DFT results

trigonal Ge2Ga2S5 (P-3m1) | DFT-PBE (remark: doubtful: it includes the strain energy of another functional's geometry) | formation energy -0.38 eV per atom
TaWTe4, sheet | PET-MAD-S 1.6 (machine-learned potential) | formation energy -0.25 eV per atom
hexagonal BaSi2 (P6/mmm) | SCAN (remark: doubtful: it includes the strain energy of another functional's geometry) | formation energy -0.36 eV per atom; vs lab value: BaSi2 (Pnma): formation enthalpy = -36.6 kcal/mol (298 K)
orthorhombic TaNbN2 (Imm2) | revTPSS (remark: doubtful: it includes the strain energy of another functional's geometry) | formation energy -1.13 eV per atom
cubic TiTa (Pm-3m) | DFT-PBE (remark: doubtful: it includes the strain energy of another functional's geometry) | formation energy 0.12 eV per atom
GeSi3O8 (P3) | DFT-PBE (remark: doubtful: it includes the strain energy of another functional's geometry) | formation energy -2.48 eV per atom
monoclinic Sc4InGaN6 (C2/m) | DFT (LDA) (remark: doubtful: it includes the strain energy of another functional's geometry) | formation energy -1.78 eV per atom
tetragonal Sm2CrGa8 (P4/mmm) | DFT-PBE | formation energy -0.38 eV per atom
trigonal Pb2Si6C7Ge (P3m1) | DFT-PBEsol | formation energy 0.40 eV per atom
orthorhombic InNa3O2 (Pmmm) | DFT-r2SCAN | formation energy -1.03 eV per atom
trigonal GaAlPSb (P3m1) | DFT-PBEsol | formation energy -0.17 eV per atom
monoclinic NbMo3As4 (Pm) | PW91 (remark: doubtful: it includes the strain energy of another functional's geometry) | formation energy -0.24 eV per atom
PbZnHgTe3 (Imm2) | DFT-PBEsol | formation energy -0.17 eV per atom
cubic LiBaTiNbO6 (F-43m) | MACE-MPA-0+D3(BJ) (machine-learned potential) | formation energy -2.90 eV per atom
orthorhombic Nb3CN2 (Pmmm) | MACE-MPA-0 (machine-learned potential) | formation energy -0.80 eV per atom
tetragonal Zr3SiO8 (P4/mmm) | DFT (LDA) | formation energy -3.24 eV per atom
Li2Cu (R3m) | PET-OMAD-S (machine-learned potential) | formation energy 0.05 eV per atom
TiTaVSi6 (P2) | revTPSS (remark: doubtful: it includes the strain energy of another functional's geometry) | formation energy -0.66 eV per atom
cubic BaSrHfZrO6 (F-43m) | DFT (LDA) | formation energy -3.73 eV per atom
tetragonal ErNi2Sb2 (P4/nmm) | DFT-PBE | formation energy -0.52 eV per atom
rhombohedral MgZnTe2 (R-3m) | rSCAN (remark: doubtful: it includes the strain energy of another functional's geometry) | formation energy -0.56 eV per atom
InAlN2 (R3m) | PET-OMAD-S (machine-learned potential) | formation energy -0.64 eV per atom
tetragonal Ti2Pd3AlI2 (I-4m2) | DFT (LDA) (remark: doubtful: it includes the strain energy of another functional's geometry) | formation energy -0.63 eV per atom
YLuSi2O7 (C2) | DFT-PBEsol | formation energy -3.37 eV per atom
tetragonal Sn3CuO4 (P4mm) | PBE+D3(BJ) | formation energy -1.09 eV per atom
B11 TiCu | SevenNet-0 (machine-learned potential) | formation energy -0.17 eV per atom; vs lab value: formation enthalpy = -19.2 kJ/mol, or -0.0995 eV/atom (powder, high-temperature calorimetry)
SrTi2HfO6 (P4/mmm) | DFT (LDA) (remark: doubtful: it includes the strain energy of another functional's geometry) | formation energy -3.16 eV per atom
MnC2O6 (P21/c), spins ferromagnetic | DFT (LDA) (remark: doubtful: it includes the strain energy of another functional's geometry) | formation energy -1.55 eV per atom
orthorhombic LiSbSe2 (Cmme) | DFT-r2SCAN | formation energy -0.69 eV per atom
cubic V3Mn2CoC (Fd-3m) | DFT-PBE | formation energy -0.23 eV per atom
trigonal Ti2VS2Se4 (P3m1) | DFT (LDA) (remark: doubtful: it includes the strain energy of another functional's geometry) | formation energy -1.09 eV per atom
trigonal PbZrBr6 (P312) | DFT (LDA) | formation energy -1.53 eV per atom